AlB3P4 [Pmm2] was studied in DFT (LDA), where its calculated band gap equals 0.8 eV.

Within SCAN, trigonal TaZrCN [P3m1, #156] is found to have a calculated band gap of 0.0 eV.

smithsonite (ZnCO3) [R-3c] (at 10 GPa) was studied in HSE06@PBE, where its calculated band gap equals 6.0 eV.

trigonal HfSn3S7Se [P3m1, #156] was studied in GLLB-SC, where its calculated band gap equals 1.5 eV.

Within B3PW91, SnSi3Ge4 [P-43m] (-2.25% biaxial strain in the (111) plane) is found to have a calculated band gap of 1.2 eV.

Within DFT-PBE, hexagonal ordered Pd2Ge0.5Si0.5 [P-6, #174] is found to have a calculated band gap of 0.0 eV.

monoclinic ZnSiO3 [Cm, #8] was studied in HSE06@PBE, where its calculated band gap equals 3.0 eV.

cubic SrTiO3 [Pm-3m, #221] (+3% biaxial strain in the (001) plane) was studied in hybrid DFT (HSE06), where its calculated band gap equals 3.2 eV. As measured, unstrained SrTiO3 (Pm-3m) has a band gap of 3.2 eV (powder, photoelectrochemical photocurrent spectrum).

AuLi3 [Fm-3m] was studied in PBE+D3(BJ), where its calculated band gap equals 0.0 eV.

SbBiSeTe2 [R3m] was studied in r2SCAN+rVV10, where its calculated band gap equals 0.2 eV.

Within HSEsol, Cd6Sb3As [R-3m] is found to have a calculated band gap of 0.0 eV.

tetragonal La3Si2N3O4 [I-4m2, #119] (on the lattice of La3Ti2N3O4) was studied in r2SCAN+D3(BJ), where its calculated band gap equals 1.7 eV.

tetragonal CoWSi2 [P4/mmm, #123] was studied in optB86b-vdW, where its calculated band gap equals 0.0 eV.

HfTa4W2C7 [R3m] was studied in DFT-PBEsol, where its calculated band gap equals 0.0 eV.

Within DFT-PBEsol, matlockite-type SrFBr (-2% uniaxial strain along [110]) is found to have a calculated band gap of 4.8 eV.

Within DFT-PBE, tetragonal Cs2LiInI6 [P4/mmm, #123] is found to have a calculated band gap of 0.0 eV.